Computed values

AlNb2O6 (P42/mnm) / DFT-PBEsol / shear modulus 116 GPa / Young's modulus 299 GPa
Fe2 Si1 Ta3 (C2/m) / DFT-r2SCAN / formation energy -0.31 eV/atom
Al2 Cu1 N4 P1(100) (Pnma) / DFT-r2SCAN / surface energy 1.86 J/m2
Ir1 Ru1 Se6 Ta1 (Pmn2$_1$) / DFT-r2SCAN / net magnetic moment 0.00 μB/atom
ordered InTe$_{0.5}$Se$_{2.5}$ (P$\bar{3}$m1) / r²SCAN+rVV10 / volume 26.2 Å³/atom
O2 Sc2 Sr1 (P4/nmm) / DFT-r2SCAN / density 3.42 g/cm³ / energy above competing phases 69 meV/atom / cohesive energy 5.61 eV/atom / states at Fermi level 0.43 per eV per atom
Ag2 Al1 F6 (Pnnn) / DFT-r2SCAN / volume 13.6 Å³/atom
B1 O8 P1 V4 (F$\bar{4}$3m) / r²SCAN+U / largest atomic moment 2.04 μB / magnetisation 0.00 T / lead of parallel spins over the best other order -487 meV per magnetic atom
strontium hexafluorotitanate (R$\bar{3}$) / DFT-r2SCAN / volume 17.0 Å³/atom
Ag1 In1 Se4 Zn2 (P$\bar{3}$m1) / HSEsol / calculated band gap 0.10 eV
BeAl2O4 (Pnma) / DFT-HSE06 / calculated least direct gap 8.40 eV; vs experiment: band gap = 9.0 eV (chrysoberyl, single crystal)
Ag1 Ge1 Sn2 Ta2 Ti1 Zn1 (Cm) / DFT-r2SCAN (remark: the magnetic order is undecided) / largest atomic moment 0.94 μB / magnetisation 0.00 T / size of the spin polarisation at Fermi level 0.00 %
Co1 Mn3 Sc1 Zr1 (Amm2) / DFT-r2SCAN / calculated band gap 0.00 eV
Ba1 Mo4 O16 Y2 (C2/c) / r²SCAN+rVV10 / shear modulus 34 GPa / Young's modulus 87 GPa
O5 Ru1 Sr3 (P6$_3$/mmc) / DFT-r2SCAN / formation energy -2.19 eV/atom
O6 Si1 Ti3 (P4/nmm) / r²SCAN+U / formation energy -2.84 eV/atom
S4 Sc3 (C2/m) / DFT-r2SCAN / shear modulus 42 GPa / Young's modulus 107 GPa
CaPd5C3 (P1) / DFT-r2SCAN / volume 14.1 Å³/atom
ordered NbAs$_{0.5}$P$_{0.5}$(120) (Pmn2$_1$) / DFT-PBEsol / work function 4.24 eV
cubic Na3SbSe4 (I-43m) / r²SCAN+rVV10 / bulk modulus 24 GPa
Ca3 In1 P4 Ru1 (P2/m) / DFT-r2SCAN / density 3.73 g/cm³ / energy above competing phases 137 meV/atom / cohesive energy 4.11 eV/atom / states at Fermi level 0.39 per eV per atom
B18 Mn1 Ti8 (R$\bar{3}$m) / DFT-r2SCAN / shear modulus 250 GPa / Young's modulus 562 GPa
scandia (Cm) / DFT-r2SCAN / volume 12.8 Å³/atom; vs experiment: Sc2O3 (Ia-3): volume = 11.92 Å³/atom (diffraction)
ordered Sn$_{0.8}$Si$_{0.2}$ (P$\bar{3}$) / DFT-r2SCAN / formation energy 0.09 eV/atom
Zn3P2 (I-42d) / the learned potential PET-MAD, at its own relaxed structure and not DFT's / volume in a learned potential, at its own relaxed structure 18.04 Å³ per atom / formation energy in a learned potential, at its own relaxed structures -0.227 eV per atom / energy above rivals in a learned potential, at its own relaxed structures 67 meV per atom; vs experiment: Zn3P2 (P42/nmc): volume = 18.59 Å³/atom (diffraction), formation enthalpy = -159 kJ/mol (298 K, relative to white phosphorus)
Ge1 In2 Ni1 O6 (P2$_1$/c) / r²SCAN+U / net magnetic moment 0.00 μB/atom
Cu4 Ge1 O4 (P4/mmm) / DFT-r2SCAN / density 5.49 g/cm³ / energy above competing phases 323 meV/atom / cohesive energy 4.05 eV/atom / states at Fermi level 0.34 per eV per atom
YAu3S3 (P2/c) / r²SCAN+rVV10 / calculated band gap 1.55 eV
caesium sulfide(11$\bar{2}$2) (P6$_3$/mmc) / r²SCAN+rVV10 / surface energy 0.15 J/m2
Ba4TiAs4 (P-43n) / DFT-r2SCAN / density 4.81 g/cm³ / energy above competing phases -66 meV/atom / cohesive energy 4.06 eV/atom
Na1 Ni2 O6 Sr2 (C2/c) / r²SCAN+U / density 5.11 g/cm³ / energy above competing phases 57 meV/atom
ZnGa2S4 (I-42d) / DFT-HSE06 / calculated least direct gap 2.90 eV